DFT-PBE predicts that CdCaF₄ (R3̄m) has a density of 4.548 g/cm³, a mean distance to the nearest neighbour of 2.382 Å, a lattice constant a of 3.888 Å, a lattice constant c of 19.12 Å and a mean distance from the Ca site to its 8 nearest neighbours of 2.384 Å.
When unstrained GaAs (F-43m) is measured, the volume is 22.59 Å³/atom (diffraction). DFT-PBEsol predicts that cubic GaAs ((110) biaxial strain, ε = +2%) has a volume of 23.4 Å³/atom.
DFT (LDA) gives LiAgPd₂ (Fm3̄m) a mean Fermi velocity of 3.282 10⁵ m/s.
PET-MAD-S 1.6 (machine-learned potential) predicts that Sn2NS (P4/mmm) has a bulk modulus of 73 GPa.
r²SCAN+rVV10 gives Au9HgSn2 (C2) a density of states within about 0.4 eV of the Fermi level of 0.275 states/eV per atom.
SevenNet-0 (machine-learned potential) predicts that CoPtAsI (P3m1) has a formation energy of -0.03 eV/atom.
DFT-PBE predicts that BiHg₂Cl (R3m) (under 0.5 GPa) has a lattice constant a of 4.942 Å, a lattice constant c of 21.07 Å, a density of 7.219 g/cm³, a mean distance to the nearest neighbour of 2.875 Å, a shortest distance from Cl to its first shell of neighbours of 3.008 Å and a longest distance from Cl to its first shell of neighbours of 3.055 Å.
HSE06@PBE predicts that AlGaAsSb (R3m) ((101̄0)-plane biaxial strain: +2%, cell clamped out of plane) has a theoretical smallest direct gap of 0.733 eV.
As measured, FeCo (Pm-3m) has an ordered moment of 2.9 μB (for Fe). DFT-PBEsol predicts that B2 FeCo has a density of states within about 0.2 eV of the Fermi level of 0.720 states/eV per atom, a mean Fermi velocity of 3.867 10⁵ m/s, a spin polarisation near the Fermi level of -56.95 % and a largest spin moment on one atom of 2.742 μB.
Measurements on VS2 (P-3m1) find a highest zone-centre phonon of 390 cm⁻¹ (powder, 5 K, far-infrared absorption in a CsI pellet). PBE+D3(BJ) predicts that VS₂ (P3̄m1) (remark: without LO-TO splitting) has a highest zone-center phonon of 448 cm-1.
DFT-PBEsol predicts that Ni₃Pt₂Fe (P4/mmm) ((001) biaxial strain, ε = -2%) has a density of states within about 0.2 eV of the Fermi level of 1.240 states/eV per atom, a spin polarisation near the Fermi level of -50.30 %, a largest spin moment on one atom of 2.707 μB, an energy relative to the unstrained cell of 9.828 meV/atom and a mean in-plane stress, positive in tension of -6.789 GPa.
DFT-PBE gives SnHfO₄ (P2₁/m) an electron effective mass of 0.43 m_e.
LAK predicts that MnAuSb (I4̄m2) has a magnetic moment of 0.00 μB/atom.
SevenNet-l3i5 (machine-learned potential) predicts that CaF2-type CoSi₂ ((001) biaxial strain, ε = +1%) (remark: without LO-TO splitting) has a highest zone-center phonon of 315 cm-1.
DFT-PBEsol gives InLiOTe (Pmm2) ((001) biaxial strain, ε = -1.5%) a theoretical band gap of 0.00 eV.
PET-OMat-S (machine-learned potential) predicts that NaCsSe (P4/nmm) (remark: without LO-TO splitting) has a highest zone-center phonon of 210 cm-1.